First-principles data

formula & symmetry & case & theory & remark & result & experiment \\
\hline
CN$_{2}$Ta$_{3}$ & Amm2 & biaxially strained by +1.5% in the (010) plane & DFT (PBEsol) & doubtful: the average over energy may be far from the value at the Fermi level itself, and can even change the other way & density of states within about 0.2 eV of the Fermi level 0.219 states/eV per atom & - \\
Co2CuAl2 & R-3m & -2.4% biaxial strain in the (0001) plane & DFT (PBE) & - & density of states within about 0.2 eV of the Fermi level 1.117 states/eV per atom; spin polarisation near the Fermi level -56.75 %; largest spin moment on one atom 1.293 μB & - \\
P$_{2}$PbRu & R3m & under 4 GPa pressure & DFT (PBEsol) & - & lattice constant a 3.828 Å; lattice constant c 19.87 Å; density 7.315 g/cm³; mean distance to the nearest neighbour 2.318 Å; shortest distance from P to its first shell of neighbours 2.212 Å; longest distance from P to its first shell of neighbours 2.243 Å & - \\
O$_{3}$W & Pm-3m & - & GW (G₀W₀@PBEsol) & - & computed smallest direct gap 2.278 eV & O3W (P21/c): smallest direct gap 3.5 eV (direct optical gap, photoelectrochemical) \\
GeMoNiSi & P2$_{1}$/m & - & PET-OMat-S (machine-learned potential) & without LO-TO splitting & top optical phonon 408 cm⁻¹ & - \\
CPZr$_{2}$ & P4/mmm & - & DFT (PBEsol) & - & elastic constant C13 56.90 GPa; elastic constant C33 432.4 GPa; elastic constant C44 86.72 GPa; Poisson's ratio (Hill average) 0.227; longitudinal speed of sound in a polycrystal 7.471 km/s; transverse speed of sound in a polycrystal 4.441 km/s & - \\
SnPtTe4 & P2/m & - & hybrid DFT (HSE06) & - & computed band gap 0.0 eV & - \\
Ge$_{2}$N$_{4}$Si & P2$_{1}$/m & - & mBJ & - & mean electron mass 0.37 electron masses & - \\
trigonal ordered HgS$_{0.25}$Se$_{0.25}$Te$_{0.5}$ & P3m1 & - & DFT (PBE) & - & density 7.396 g/cm³; mean distance to the nearest neighbour 2.732 Å; lattice constant a 4.524 Å; lattice constant c 14.80 Å; mean distance from the Hg site to its 4 nearest neighbours 2.776 Å & - \\
O$_{6}$ScTi$_{2}$Y & P3m1 & - & MACE-MPA-0 (machine-learned potential) & - & volume 11 Å³ per atom & - \\
Ba$_{2}$NbSe$_{6}$Ti & P-3m1 & - & DFT (PBEsol) & - & energy of formation -1.4 eV per atom & - \\
AgAs$_{2}$CuSe$_{2}$ & Pmn2$_{1}$ & - & r²SCAN+D4 & - & volume 23 Å³ per atom & - \\
MoS$_{2}$Te$_{2}$W & P3m1 & - & rVV10 & - & volume 22 Å³ per atom & - \\
rock-salt CZr & Fm-3m & - & DFT (PBE) & - & density 6.552 g/cm³; mean distance to the nearest neighbour 2.356 Å; lattice constant a 4.712 Å; mean distance from the Zr site to its 6 nearest neighbours 2.356 Å & density 6.73 g/cm³ (cubic, 293 K), a = 4.692 Å (before irradiation) \\
defect chalcopyrite Ga$_{2}$Se$_{4}$Zn & I-4 & biaxially strained by +1% in the (001) plane & DFT (PBE) & - & mean electron mass 0.14 electron masses & - \\
HfS$_{3}$ & - & nanosheet, biaxial strain ε$_{∥}$ = +1.6% & DFT (r2SCAN) & - & mean distance to the nearest neighbour 2.327 Å; height between the outermost atoms 5.787 Å; shortest distance from Hf to its first shell of neighbours 2.585 Å; longest distance from Hf to its first shell of neighbours 2.755 Å & - \\
chalcopyrite AlCuS$_{2}$ & I-42d & +1% uniaxial deformation along [100] & DFT (PBE) & - & volume 19 Å³ per atom & unstrained AlCuS2 (I-42d): volume 18.38 Å³/atom (diffraction) \\
Cu$_{3}$In$_{5}$SbSn$_{3}$ & Amm2 & +1.6% uniaxial deformation along [010] & PET-OMat-S (machine-learned potential) & - & volume 25 Å³ per atom & - \\
HfPtSe$_{4}$ & C2/m & biaxially strained by +1.2% in the (100) plane & PBE+D3(BJ) & - & longest distance from Se to its first shell of neighbours 2.678 Å; strain normal to the (100) plane -1.197 % & - \\
4H-CSi & P6$_{3}$mc & initial symmetry P63mc, configuration 2 & WC & - & computed smallest direct gap 3.273 eV & CSi (3C, F-43m): smallest direct gap 6.0 eV (298 K) \\
InN$_{2}$Sc & P4/mmm & -3% uniaxial deformation along [110] & GW (G₀W₀@PBE) & - & computed smallest direct gap 1.573 eV & - \\
Ge$_{2}$STe & Cm & -1.2% uniaxial deformation along [100] & DFT (PBE) & - & lattice constant b 4.039 Å; lattice constant c 6.912 Å; density 5.146 g/cm³; mean distance to the nearest neighbour 2.602 Å; shortest distance from Ge to its first shell of neighbours 2.498 Å; mean transverse strain 0.191 % & - \\
Pb$_{2}$SeTe & C2/m & R-3m ordered phase & PET-OMat-S (machine-learned potential) & - & energy relative to the C2/m order -8.878 meV/atom & - \\
B6N5P & P-6m2 & - & PET-OMat-S+D3(BJ) (machine-learned potential) & - & energy of formation -0.6 eV per atom & - \\